Calculated properties

Q: What does r2SCAN+rVV10 give for Li8AsCl5 [C2/m]?
A: The calculated energy gap is 3.45 eV.

Q: What does PBEsol+DMFT at 600 K with a fixed double counting give for AlNi2Pd9Te2 [P4/mmm, no. 123] (double counting: fixed, bands: pbesol, kelvin: 600)?
A: The relative DMFT spectral weight of the magnetic ions at the poorer gap edge (taken as 0 for no gap or a gap set by a wide band) is 0.00 %.

Q: What does DFT (r2SCAN) give for the (102) surface of CsSrI3 [Pnma]?
A: The surface formation energy is 0.18 J/m².

Task: estimate the r2SCAN+rVV10 result for cubic Br6Cs2Sn.
Answer: shear modulus G 8 GPa and Young's modulus 21 GPa

Task: estimate the r2SCAN+rVV10 result for S5Y2Zr [Pnma, no. 62].
Answer: K_0 93 GPa

Q: What does r2SCAN+rVV10 give for AsCr [P4/nmm, no. 129]?
A: The cell volume per atom is 16.5 Å^3/atom.
In experiments on AsCr (Pnma), the volume is 15.57 Å³/atom (diffraction).

Task: estimate the DFT (r2SCAN) result for HfTi7 [Fm-3m, no. 225].
Answer: highest magnetic moment on any atom 0.46 Bohr magnetons, saturation magnetic polarisation J_s 0.00 T, Fermi-level spin polarization magnitude 0.00 % and E(lowest non-FM order) − E(FM) -4 meV per magnetic atom

Task: estimate the DFT (r2SCAN) result for BaO3Po [R3c, no. 161].
Answer: shear modulus G 23 GPa and Young's modulus 62 GPa

Task: estimate the DFT (r2SCAN) result for BeH4Li4Rh [P4mm, no. 99].
Answer: K_0 61 GPa

Task: estimate the r2SCAN+U result for HfNi2O4 [P4/nmm, no. 129].
Answer: crystal density 8.67 g/cm³ and energy above the convex hull of competing phases 250 meV per atom

Task: estimate the DFT (r2SCAN) result for In2S4Sc [Imma, no. 74].
Answer: cell volume per atom 23.3 Å^3/atom

Task: estimate the DFT (PBEsol) result for Ga2S4Zn (112) [P-42m, no. 111].
Answer: surface formation energy 0.61 J/m²